Simulation summary

crystal & symmetry & case & expt. & method & remark & highest phonon wavenumber at q = 0 (without LO–TO splitting) [1/cm] \\
\hline
GeSc2Te4 & R-3m & - & - & rVV10 & without LO-TO splitting & 232 \\
zinc monoselenide & R3m, No. 160 & - & ZnSe (zinc blende, F-43m): highest zone-centre phonon 205 cm⁻¹ (powder, 300 K, Raman scattering) & r²SCAN & without LO-TO splitting & 228 \\
SnWMoS6 & Cm & +2% uniaxial strain along [010] & - & rVV10 & without LO-TO splitting & 392 \\
Sc3AlN4 & Pm-3m & at 8 GPa & - & r²SCAN & without LO-TO splitting & 602 \\
HfTiSn$_{2}$ & P4/mmm, No. 123 & - & - & LDA & without LO-TO splitting & 240 \\
Ba$_{2}$LaNbO$_{6}$ & C2/m, No. 12 & -1% axial strain in the [100] direction & - & PBEsol & without LO-TO splitting & 754 \\
NaSbSe$_{2}$ & R$\bar{3}$m, No. 166 & - & - & PET-OMat-S (machine-learned potential) & without LO-TO splitting & 181 \\
ZnAt$_{2}$ & P$\bar{3}$m1, No. 164 & - & - & BEEF-vdW & without LO-TO splitting & 136 \\
TaNbCu3Al3 & P4mm & +1.5% biaxial strain in the (001) plane & - & PET-OMAD-S (machine-learned potential) & without LO-TO splitting & 324 \\
YPd$_{2}$Al & P6$_{3}$/mmc, No. 194 & P = 9 GPa & - & r²SCAN & without LO-TO splitting & 320 \\
WAlO$_{4}$ & Cmmm, No. 65 & biaxial ε$_{∥}$ = -2%, (001) plane & - & PET-OMAD-S (machine-learned potential) & without LO-TO splitting & 914 \\
Li$_{2}$BeSnS$_{4}$ & I$\bar{4}$, No. 82 & - & - & r²SCAN & without LO-TO splitting & 510 \\
FrBiBr$_{6}$ & R$\bar{3}$, No. 148 & - & - & SOGGA & without LO-TO splitting & 155 \\
gamma′-trinickel aluminide & - & +3.6% equibiaxial strain in (110), other strain components zero & - & HISS & without LO-TO splitting & 308 \\
Cd$_{3}$SnTe$_{4}$ & R$\bar{3}$m, No. 166 & at the lattice parameters of Pb$_{3}$SnTe$_{4}$ & - & PBEsol & without LO-TO splitting & 110 \\
LaPdMnGe2 & I-4m2 & - & - & SevenNet-0 (machine-learned potential) & without LO-TO splitting & 181 \\
Ca$_{2}$MgPd$_{2}$ & Immm, No. 71 & +2.4% equibiaxial strain in (001), other strain components zero & - & PBEsol & without LO-TO splitting & 255 \\
CuNi2Co3 & P4/mmm & on the lattice of PtNi2Co3 & - & PBEsol & without LO-TO splitting & 245 \\
cubic titanium trialuminide & - & - & - & PBEsol & without LO-TO splitting & 352 \\
cobalt monoboride & Pnma, No. 62 & [001]–[010] shear strain: +3% & - & r²SCAN & without LO-TO splitting & 744 \\
ScSbSe$_{3}$ & P2$_{1}$/m, No. 11 & -1% axial strain in the [100] direction & - & rVV10 & without LO-TO splitting & 246 \\
Au$_{2}$Mg$_{3}$ & R$\bar{3}$m, No. 166 & at the lattice parameters of Au$_{2}$Ag$_{3}$ & - & PBEsol & without LO-TO splitting & 275 \\
LaSc$_{5}$O$_{9}$ & Cm, No. 8 & -2.4% axial strain along [010] at fixed cross-section & - & r²SCAN & without LO-TO splitting & 697 \\
Sr2HgI4 & R-3m & on the lattice of Ca2HgI4 & - & r2SCAN+rVV10 & without LO-TO splitting & 182 \\